First-principles data

indium antimonide in P4$_2$/mnm by AM05 -> average volume per atom 37.1 Å³/atom; vs observed: InSb (F-43m): volume 34.12 Å³/atom (diffraction)
HfTiNbGe in P4mm by DFT-HSE06 -> θ$_D$^el 298.2 K
Fe$_4$CoSi$_2$ in R$\bar{3}$m by MACE-MPA-0 (machine-learned potential) -> bulk modulus 166 GPa
monoclinic Ba$_2$BiTaO$_6$, under uniaxial strain of +1.5% in the [001] direction by PET-MAD-S 1.6 (machine-learned potential) -> average volume per atom 15.8 Å³/atom
La$_2$YO$_2$ in I4/mmm by PET-OMat-S (machine-learned potential) -> min. optical phonon freq. at Γ (imag. as negative) 57.82 cm-1
Ru$_5$Ga$_3$ in Cmmm by DFT-r2SCAN -> DOS within ~0.2 eV of E$_F$ 0.536 states/eV per atom, DOS spin polarization near E$_F$ -11.23 %, max. atomic spin moment m$_s$ 1.584 μ_B
YPd$_2$Bi in Pm$\bar{3}$m by DFT (LDA) (remark: doubtful: it includes the strain energy of another functional's geometry) -> energy relative to the ordered Fm$\bar{3}$m structure 111.4 meV atom⁻¹
Mg$_2$MnSe$_3$ in Imm2, at 4 GPa by DFT-HSE06 -> theoretical E$_g$ 2.82 eV